With DFT (r2SCAN), we obtain for a (111)-oriented surface of cubic Ni1 Pt7 (space group #225) (remark: on the NiPt3 side of (111), O next to Ni and Pt, H to Pt) a r2SCAN dissociative adsorption energy of H2O (adjacent fragments) of -0.19 eV.
Calculations on triclinic Al3 As2 Be1 Li1 S8 Zn5 (space group #1) with DFT (r2SCAN) yield a volume per atom of 19.7 Å^3/atom.
With DFT (r2SCAN), we obtain for a (100)-oriented surface of tetragonal Al1 As16 Mg8 Si7 (space group #81) a surface energy per unit area of 0.73 J/m².
Calculations on Li2BaGeS4 (space group I-42m) with PBE0 yield a formation enthalpy of -1.41 eV per atom.
Calculations on tetragonal Mg1 O4 Sc1 V1 (space group #91) with DFT (r2SCAN) yield a density ρ of 3.89 g/cc, a decomposition energy (negative if stable) of 24 meV atom⁻¹ and a cohesive energy per atom of 6.27 eV per atom.
Calculations on cubic Rh1 Sb1 Se1 (space group #198) with DD-r2SCANH with spin-orbit coupling yield a difference between the lowest direct and fundamental band gaps (E_dir − Eg) in DD-r2SCANH of 0.36 eV.
With DFT (r2SCAN), we obtain for MgZn2-type YRu2 a shear modulus of 41 GPa and a tensile modulus of 115 GPa.
With r2SCAN+rVV10, we obtain for triclinic C5 Ca1 Mg2 Mn2 N10 (space group #2) (remark: or more) an effective hole mass mh* along the direction of largest mass of 50 m0.
Calculations on hexagonal K1 Mo2 Se6 Ta1 (space group #189) with r2SCAN+rVV10 yield a density ρ of 5.86 g/cc, a decomposition energy (negative if stable) of -27 meV atom⁻¹ and a cohesive energy per atom of 4.71 eV per atom.
Calculations on tetragonal Cu2 Mg1 S4 Si1 (space group #82) with hybrid DFT (HSE06) yield a theoretical band gap of 3.17 eV. Experimentally, Cu2 Mg1 S4 Si1 (Pmn21) has a band gap of 3.2 eV (powder, UV/Vis/NIR diffuse reflectance).
Calculations on rhombohedral Sb1 Sc1 Se6 Si2 (space group #146) with r2SCAN+rVV10 yield a volume per atom of 25.5 Å^3/atom.
Calculations on trigonal C7 Ta6 Zr3 (space group #162) with DFT (r2SCAN) yield a shear modulus of 125 GPa and a tensile modulus of 322 GPa.
With DFT (r2SCAN), we obtain for a (001)-oriented surface of monoclinic Ir1 La2 O12 Ta3 (space group #4) a surface energy per unit area of 1.26 J/m².
With DFT (r2SCAN), we obtain for trigonal Mg1 N1 Si1 (space group #164) a density ρ of 2.72 g/cc, a decomposition energy (negative if stable) of 233 meV atom⁻¹, a cohesive energy per atom of 4.45 eV per atom and a total DOS at the Fermi energy of 0.09 per eV per atom.
Calculations on tetragonal Al1 O3 Pm1 (space group #140) with hybrid DFT (HSE06) (remark: 4f levels left out) yield a theoretical band gap of 4.81 eV.
Calculations on KSrVO4 (space group Pnma) with DFT (r2SCAN) yield a volume per atom of 15.4 Å^3/atom. When KSrVO4 (Pnma) is measured, the volume is 15.30 Å³/atom (diffraction).